Simulation summary

- Y5Co4Ga3 (Pm): r2SCAN meta-GGA volume per atom 19 Å³ per atom
- CoGa2 (P4/mmm): r2SCAN meta-GGA volume per atom 15 Å³ per atom
- triclinic Li8ZnBe7O12 (P1): r2SCAN meta-GGA volume per atom 8 Å³ per atom
- hexagonal PdAu3Re4N8 (P63/mmc): r2SCAN meta-GGA volume per atom 12 Å³ per atom
- trigonal Na2Ba4C12H7 (P-3m1): r2SCAN meta-GGA volume per atom 14 Å³ per atom
- LaSiTe3 (P21/c): r2SCAN+rVV10 volume per atom 32 Å³ per atom
- monoclinic Y2HfS5 (C2/m): r2SCAN meta-GGA volume per atom 26 Å³ per atom; vs observed: Y2HfS5 (Pnma): volume 19.96 Å³/atom (diffraction)
- PbTi3O7 (P21/m): HSE06 hybrid DFT volume per atom 12 Å³ per atom
- tetragonal Na2Li4VSbS8 (P-42m): r2SCAN+rVV10 volume per atom 22 Å³ per atom
- trigonal elemental silver (P-3m1): r2SCAN+rVV10 volume per atom 18 Å³ per atom; vs observed: Ag (Fm-3m): volume 17.05 Å³/atom (293 K, diffraction)
- Ca4TiSnGe4F30 (R-3): r2SCAN meta-GGA volume per atom 15 Å³ per atom
- ZnBeGeSiN4 (Pc): HSE06 hybrid DFT volume per atom 10 Å³ per atom
- hexagonal Be3WN4 (P63mc): r2SCAN+rVV10 volume per atom 9 Å³ per atom
- monoclinic KSbS2 (P2/c): DFT (PBEsol) volume per atom 26 Å³ per atom
- orthorhombic PtSnTe (Pca21): r2SCAN+rVV10 volume per atom 23 Å³ per atom
- Al7Ta16NbO48 (Cm): r2SCAN meta-GGA volume per atom 11 Å³ per atom
- triclinic ordered MgIn2Se0.5S3.5 (P-1): r2SCAN+rVV10 volume per atom 22 Å³ per atom
- orthorhombic Mg3Ni4P4 (Immm): r2SCAN meta-GGA volume per atom 13 Å³ per atom
- rhombohedral Y7ScO12 (R-3): HSE06 hybrid DFT volume per atom 14 Å³ per atom
- tetragonal Na2Pt2B (P4/mbm): r2SCAN meta-GGA volume per atom 16 Å³ per atom
- tetragonal CsLuScThTe2 (P4mm): r2SCAN meta-GGA volume per atom 32 Å³ per atom
- monoclinic Ba2Fe2GeO7 (P21): r2SCAN+U volume per atom 16 Å³ per atom
- 2H-molybdenum ditelluride (P63/mmc): r2SCAN+rVV10 volume per atom 26 Å³ per atom; vs observed: volume 24.96 Å³/atom (diffraction)
- orthorhombic Pd37Se6 (Amm2): r2SCAN+rVV10 volume per atom 16 Å³ per atom